formula; space group; system; method; remark; result; experiment
scandium titanium nitride ScTiN; P-6m2; lattice fixed to that of ScZrN; r2SCAN; -; lowest optical-branch frequency at the BZ center (negative for an imaginary mode) 64.21 1/cm; -
PbSiS4; I-4; -; r2SCAN; -; "reciprocal of the direction-averaged inverse hole effective mass 0.755 m0; G_Hill 10.85 GPa; aggregate Young's modulus Y (VRH) 27.12 GPa; second-order elastic constant C11 32.08 GPa; second-order elastic constant C12 1.73 GPa"; -
C49 HfSi2; Cmcm; (010) biaxial strain, ε = +1.5%; HSE06; -; calculated bandgap energy 0.00 eV; unstrained HfSi2 (Cmcm): band gap 0 eV (metallic, no gap)
ordered MoAs0.4P0.6; P-6m2; -; PBEsol; -; mean atomic volume 14.8 Å³ per atom; -
MgCdZnS3; R3m; -; GW (G0W0 from r2SCAN); -; calculated bandgap energy 3.18 eV; -
ordered Ta0.5Nb0.5CoSi; P-4m2; biaxially strained by +1.5% in the (001) plane, cell otherwise fixed; WC; -; "E_strain 9.749 meV atom⁻¹; average in-plane normal stress (+ tensile, − compressive) 6.970 GPa"; -
In2Ga2NAs3; Cm; -; r2SCAN+D4; -; mean atomic volume 21.7 Å³ per atom; -
ordered In0.25Al0.75Sb; I-42m; -; PBEsol; doubtful; low-frequency dielectric constant 14.6; -
barium zirconium nitride BaZrN2; P4/nmm; -; vdW-DF-cx; -; calculated bandgap energy 1.06 eV; band gap 1.97 eV (polycrystal, optical absorption edge)
AuSn2In; I4/mmm; -; r2SCAN; -; ρλ product along [001] 9.139 10⁻¹⁶ Ω m²; -
Tl4InBr3I2; C2/m; -; r2SCAN; -; mean atomic volume 39.8 Å³ per atom; -
ordered Mg0.25Hg0.25Zn0.5S; R3m; -; PBEsol; without LO-TO splitting; maximum zone-center phonon frequency (no LO-TO splitting) 376 1/cm; -